Simulation summary

PBEsol run on cubic EuTe (europium monotelluride) (Fm-3m, No. 225), (0 0 1)-oriented surface, 9.6 Å slab finished: work function Φ = 3.04 eV; vs experiment: EuTe (Fm-3m): work function 3.6 eV
r2SCAN run on (0 1 0) monoclinic ordered Cd0.25Hg0.25Zn0.5S surface (Cm, No. 8), 5.9 Å slab finished: VBM depth below vacuum = 6.24 eV
MACE-MPA-0 (machine-learned potential) run on Ni2CuSn (Cmcm), (001) surface, 8.6 Å film finished: surface energy = 1.17 J/m2
PBE run on trigonal Hf5NbCN5 (P3m1, No. 156) finished: density of states within about 0.4 eV of the Fermi energy = 0.299 states/eV per atom
PBE run on (0 1 0) monoclinic Fe2PtNi surface (C2/m, No. 12), 8.0 Å slab finished: mean nearest-neighbor separation = 2.486 Å, slab thickness d between the centres of the outermost atoms = 6.580 Å, min. internuclear distance = 2.437 Å
PBEsol run on (11-20) trigonal ordered In0.5Ga0.25Al0.25Sb surface (P3m1, No. 156), 4.5 Å slab finished: conduction band minimum below the vacuum level = 3.77 eV
HSE06+D3(BJ)-ATM run on In4GaP5 (R3m), (11-20) surface, 6.1 Å film finished: theoretical lowest direct bandgap = 1.489 eV; vs experiment: bulk Ga0.2In0.8P (alloy, F-43m): band gap 1.54 eV (single crystal, 300 K, direct, absorption)
PW91 run on (10-10) trigonal ordered W0.5Mo0.5Si surface (P-3m1, No. 164), 5.4 Å slab finished: density of states within about 0.2 eV of the Fermi energy = 0.829 states/eV per atom
SevenNet-0 (machine-learned potential) run on YScIn2N4 (Cm) finished: Hill shear modulus = 75.64 GPa, aggregate Young's modulus Y (VRH) = 195.4 GPa, ν_VRH = 0.292, vL (polycrystal) = 6.229 km/s, transverse elastic wave velocity in the polycrystal = 3.377 km/s, Debye temperature ΘD from the average sound velocity = 475.5 K
PBEsol run on beta-YDS finished: volume = 13.0 Å3/atom; vs experiment: volume 12.92 Å³/atom (280 K, diffraction)
PBE run on MoSi2-type Hf2Cu (I4/mmm, No. 139) finished: density of states within about 0.2 eV of the Fermi energy = 0.480 states/eV per atom, average band velocity magnitude at EF = 3.941 10⁵ m/s
PBE run on HfO2 (P42/nmc), (100) surface, 5.4 Å film finished: VBM depth below vacuum = 4.81 eV
MACE-MPA-0 (machine-learned potential) run on L12 NbRu3 finished: volume = 15.1 Å3/atom
PBEsol run on (1 1 0) tetragonal RhNiAl2 surface (P4/mmm, No. 123), 8.3 Å slab finished: mean nearest-neighbor separation = 2.467 Å, slab thickness d between the centres of the outermost atoms = 6.381 Å, min. internuclear distance = 2.392 Å
PBEsol run on ordered In0.5Ga0.5Se0.25S0.75, two-dimensional (2D) nanosheet (remark: doubtful) finished: harmonic average of the effective mass of holes over crystal directions = 0.321 m_e
r2SCAN run on half-Heusler yttrium platinum antimonide, point defect Hf_Y, substituted fraction x = 1/8 finished: theoretical maximum gap around the Fermi energy = 0.443 eV, theoretical gap between the highest occupied and lowest unoccupied levels = 0.000 eV; vs experiment: undoped YPtSb (F-43m): band gap 0.16 eV (high-temperature resistivity)